Crystal & Space group & Case & Theory & Remark & Result & experiment \\
\hline
BiTe$_{2}$Tl & I4/mcm & - & PET-MAD-S 1.6 (machine-learned potential) & - & average volume per atom 36 Å^3/atom & - \\
β-gallium(II) selenide & - & - & hybrid DFT (HSE06) & - & calculated minimum direct band gap 1.711 eV & smallest direct gap = 1.97 eV (powder, diffuse reflectance) \\
Pt3PdGeSi3 & Pm & +4.5% biaxial strain in the (100) plane & DFT-PBEsol & - & lattice parameter a 5.389 angstrom; cell parameter along the b axis 3.771 angstrom; c-axis length 6.256 angstrom; volumetric mass density 11.08 g/cm³; avg. NN distance r$_{NN}$ 2.442 angstrom; shortest Pd–X distance (X in the first shell) 2.431 angstrom & - \\
TaMoCSn & Pmm2 & - & PET-OMAD-S (machine-learned potential) & without LO-TO splitting & highest Γ-point phonon frequency 651 cm^-1 & - \\
BaBiFeO$_{6}$Sr & F$\bar{4}$3m & +2.4% biaxial strain in the (001) plane & DFT-PBEsol & not the ground state & maximum local spin moment 2.502 Bohr magnetons; total energy per atom referenced to zero strain 12.62 meV atom⁻¹; average in-plane normal stress (+ tensile, − compressive) 6.098 GPa & - \\
CoNiTe$_{2}$ & P$\bar{3}$m1 & +2% uniaxial strain along [0001] & DFT-PBE & - & average DOS within approximately ±0.2 eV of the Fermi level 0.801 states/eV per atom; mean carrier speed at the Fermi energy 3.269 10⁵ m/s; total energy per atom referenced to zero strain 2.495 meV atom⁻¹; uniaxial stress (tension positive) 2.173 GPa & - \\
Fe$_{6}$Se$_{5}$Te & R32 & - & DFT (r2SCAN) & - & magnetic moment 0.0 Bohr magnetons per atom & - \\
Al$_{3}$Ni$_{2}$ & R$\bar{3}$m & - & DFT (r2SCAN) & - & average DOS within approximately ±0.2 eV of the Fermi level 0.591 states/eV per atom & - \\
violarite (FeNi$_{2}$S$_{4}$) & - & - & DFT-PBEsol & - & lattice parameter a 9.244 angstrom; volumetric mass density 5.070 g/cm³; avg. NN distance r$_{NN}$ 2.135 angstrom; shortest S–X distance (X in the first shell) 2.084 angstrom; maximum first-shell bond length around sulfur 2.265 angstrom & a = 9.464 Å (cubic), density = 4.725 g/cm³ (violarite, spinel type, 298 K, X-ray diffraction) \\
AlInO$_{3}$ & P6$_{3}$/mmc & -0.5% uniaxial strain along [0001] & DFT-PBEsol & - & calculated bandgap 2.3 eV & - \\
SnTe (tin monotelluride) & Cmcm & - & rev-vdW-DF2 & - & volumetric mass density 6.428 g/cm³; avg. NN distance r$_{NN}$ 2.946 angstrom; lattice parameter a 4.512 angstrom; cell parameter along the b axis 12.38 angstrom; c-axis length 4.558 angstrom; average distance from the Te site to its 5 nearest neighbors 3.156 angstrom & SnTe (Fm-3m): density = 6.478 g/cm³ \\
CaCdZnO3 & P3m1 & -4.5% biaxial strain in the (0001) plane & PBE+D3 & - & calculated bandgap 0.6 eV & - \\